DFT results

formula & space group & observed & method & remark & magnetization M [Bohr magnetons per atom] \\
\hline
Lu2BeO4 & Fddd, No. 70 & - & r2SCAN & - & 0.00 \\
Cu3TcO4 & P-43m, No. 215 & - & r²SCAN+U & - & 0.00 \\
Nb3N4 & Cmcm, No. 63 & - & r2SCAN & - & 0.00 \\
MnPt2B & R3m, No. 160 & - & r2SCAN & - & 0.00 \\
Zr3C & R3m, No. 160 & - & r2SCAN & - & 0.00 \\
Nb3InBi & I4mm, No. 107 & - & r²SCAN+rVV10 & - & 0.00 \\
KAlBi & C2/c, No. 15 & - & r2SCAN & - & 0.00 \\
MnCoAl & P-3m1, No. 164 & - & r2SCAN & - & 0.34 \\
Cr2GaGe & P4/nmm, No. 129 & - & r2SCAN & - & 0.08 \\
ZrNb2Fe4Co & R3m & - & r2SCAN & - & 1.21 \\
LuAl3O6 & Pnma & - & r2SCAN & - & 0.00 \\
In2Ge3O2 & P-421m, No. 113 & - & r2SCAN & - & 0.00 \\
CoInTeO5 & P21/c, No. 14 & - & r²SCAN+U+rVV10 & - & 0.00 \\
ordered Cd0.25Zn0.75SiAs2 & P1, No. 1 & - & HSE06 & - & 0.00 \\
NbPdS3 & P21/m, No. 11 & - & r²SCAN+rVV10 & - & 0.00 \\
Ge2ReO6 & P-31m & - & r²SCANh & - & 0.00 \\
Ni2CoMoO6 & P-1, No. 2 & - & r²SCAN+U & - & 0.10 \\
Nb3Fe8Zn & P3m1 & - & r2SCAN & - & 0.00 \\
TaNF2 & P21, No. 4 & - & r²SCAN+rVV10 & - & 0.00 \\
Sr3Ti2TcO9 & C2/c, No. 15 & - & r²SCAN+U & - & 0.00 \\
Au3IrOF4 & P1, No. 1 & - & r2SCAN & - & 0.00 \\
CoRh2 & Pnma, No. 62 & - & r2SCAN & - & 1.13 \\
ScGe3As5 & P3m1, No. 156 & - & r²SCAN+rVV10 & - & 0.00 \\
Mn2FeSe3 & P4/nmm, No. 129 & - & r2SCAN & - & 0.00 \\
Mn2IrO6 & Pbcn & - & r²SCAN+U & - & 0.56 \\
FeCoRhSbAs4 & P63mc, No. 186 & - & r²SCAN+rVV10 & - & 0.00 \\
GeRuSiO6 & P-421m, No. 113 & - & r2SCAN & - & 0.00 \\
FeCo3 & P4/mmm, No. 123 & - & r2SCAN & - & 2.14 \\
GeTaSe4 & Pm & - & r²SCAN+rVV10 & - & 0.00 \\
Heusler Fe2TiGa & - & - & r²SCAN+rVV10 & the magnetic order is undecided & 0.90 \\
Zn3FeO4 & Cmcm & - & r²SCAN+U & - & 0.00 \\
cuprous ferrite & Pc, No. 7 & CuFeO2 (delafossite, rhombohedral, R-3m): saturation moment per atom 1.25 μB (powder, in a saturating field, 8 K, pulsed-field magnetization) & r²SCAN+U & - & 0.00 \\